Formula & Symmetry & Case & Method & Remark & Result & measured \\
\hline
CaMg$_2$Au$_3$ & P4/mmm & - & r2SCAN meta-GGA & - & near-Fermi-level density of states (DOS, window half-width ≈ 0.2 eV) 0.342 states/eV per atom & - \\
Si2Te3 & P-31m & - & rVV10 & - & elastic tensor component C$_{33}$ 36.84 GPa; elastic tensor component C$_{44}$ 7.14 GPa; largest normal-mode wavenumber at the simulation cell's Brillouin-zone center 457.9 cm⁻¹; Poisson's ratio (Hill) 0.323 & - \\
CaSn$_2$As & P4/mmm & - & DFT (PBEsol) & without LO-TO splitting & highest optical phonon frequency at Γ 184 cm⁻¹ & - \\
TaAl$_2$Cu & P4/mmm & - & r2SCAN meta-GGA & - & phonon contribution to the basal-plane electrical resistivity at 300 K 7.966 uOhm cm; e-ph resistivity at 300 K (I ∥ c) 6.704 uOhm cm; λ 0.161; electronic MFP λ$_e$ (T = 300 K) 22.46 nm & - \\
CuGaSSe & I2$_1$2$_1$2$_1$ & - & r2SCAN meta-GGA & without LO-TO splitting & highest optical phonon frequency at Γ 333 cm⁻¹ & - \\
Li$_4$SrAs$_2$ & R-3m & - & M11 & - & computed lowest direct band-gap energy E$_{dir}$ 6.232 eV & - \\
CaPtNiGa$_2$ & I-4m2 & - & MS-PBEl & - & volume per atom 17.6 Å³ per atom & - \\
AgCuAl$_2$ & I-4m2 & - & PET-OMat-S (machine-learned potential) & - & E$_{form}$ -0.06 eV per atom & - \\
Na2H2SSe & Pm & - & rSCAN & doubtful: it includes the strain energy of another functional's geometry & E$_{form}$ -0.76 eV per atom & - \\
YScTe & P4/nmm & - & rSCAN & doubtful: the average over energy may be far from the value at the Fermi level itself, and can even change the other way & near-Fermi-level density of states (DOS, window half-width ≈ 0.2 eV) 0.883 states/eV per atom & - \\
ordered Ta$_{0.5}$Nb$_{0.5}$W$_4$Mo & P-1 & - & r2SCAN+SOC & doubtful: it includes the strain energy of another functional's geometry & E$_{form}$ -0.06 eV per atom & - \\
LaCo$_2$B$_2$ & I4/mmm & at a pressure of 12 GPa & DFT (PBEsol) & - & phonon contribution to the basal-plane electrical resistivity at 300 K 21.28 uOhm cm; e-ph resistivity at 300 K (I ∥ c) 10.64 uOhm cm; λ 0.308; electronic MFP λ$_e$ (T = 300 K) 8.623 nm & LaCo2B2 (I4/mmm) at ambient pressure: resistivity = 70 μΩ cm (polycrystal, 300 K, DC four-probe) \\